Calculated properties

formula & symmetry & case & method & remark & result & expt. \\
\hline
GeSi2P4 & P21/m & - & DFT (PBE) & - & E$_{form}$ 0.15 eV/atom & - \\
MoCSi & I4mm & +3% biaxial strain in the (001) plane & PET-MAD-S 1.6 (machine-learned potential) & - & V/N 12.9 Å³/atom & - \\
WMo$_3$Se$_8$ & P$\bar{6}$m2 & - & rVV10 & - & B$_0$ 50 GPa & - \\
HfCoSi & F$\bar{4}$3m & (110) biaxial strain, ε = -0.75% & DFT (PBEsol) & - & magnetic moment 0.25 μ_B/atom & - \\
MnFeCo$_2$Ni$_4$ & Pmm2 & under uniaxial strain of -2% in the [100] direction & DFT (PBE) & - & electronic density of states near the Fermi level (within about 0.2 eV) 1.002 states/eV per atom; spin polarisation in the vicinity of the Fermi level -26.85 %; largest atomic spin magnetic moment 3.023 Bohr magnetons; strain energy per atom 2.154 meV/atom; tension-positive uniaxial stress -2.527 GPa & - \\
MgZn$_2$O$_3$ & P6$_3$mc & - & r2SCAN meta-GGA & - & B$_0$ 141 GPa & - \\
Co$_3$Ni & P$\bar{6}$m2 & - & r2SCAN meta-GGA & - & magnetic moment 1.47 μ_B/atom & - \\
SnZnS2 & P-6m2 & - & r2SCAN+rVV10 & - & E$_{form}$ -0.58 eV/atom & - \\
2H-WTe$_2$ & P6$_3$/mmc & - & GW (G₀W₀@PBE) & - & calculated band gap E$_g$ 1.14 eV & WTe2 (6-layer polytype, Pmn21): band gap 0.03 eV (film, doped, 2 layers, 10 K, ARPES) \\
ScIn$_3$N$_4$ & P3m1 & - & DFT (PBEsol) & - & unit-cell parameter a 3.535 angstrom; length of lattice vector c 11.20 angstrom; theoretical density 6.104 g/cm³; mean distance to the closest neighbouring atom 2.131 angstrom & - \\
RuIr & P$\bar{3}$m1 & - & DFT (PBEsol) & - & electronic density of states near the Fermi level (within about 0.2 eV) 0.859 states/eV per atom; mean Fermi velocity ⟨v$_F$⟩ 5.318 10⁵ m/s; intraband plasma frequency ω$_p$ (isotropic average) 7.962 eV; Drude plasma frequency for light polarized in the basal plane 8.392 eV; c-axis unscreened plasma energy 7.024 eV; orientationally averaged ρλ figure of merit 5.170 10⁻¹⁶ Ω m² & - \\
In2GaAsSb2 & P3m1 & - & DFT-LDA & - & V/N 29.4 Å³/atom & - \\
BaS$_2$ & C2/c & under +6.75% shear between [100] and [010] & HSE06 hybrid DFT & - & calculated band gap E$_g$ 2.42 eV & BaS2 (C2/c): band gap 2.72 eV (nanostructure, diffuse reflectance) \\
hexagonal Rb$_3$Sb & - & under uniaxial strain of -1.5% in the [1$\bar{1}$00] direction & DFT (PBEsol) & doubtful: the gap is so narrow that the bands may be crossed or inverted & calculated direct gap E$_g$,dir 0.256 eV & unstrained Rb3Sb (β, Fm-3m): band gap 1.0 eV \\
SSb₂SeTe & R3m & +1.5% biaxial strain in the (0001) plane, other dimensions held & GLLB-SC & - & calculated band gap E$_g$ 0.89 eV & - \\
Mo & - & - & SevenNet-0 (machine-learned potential) & - & V/N 15.9 Å³/atom & volume 15.59 Å³/atom (diffraction) \\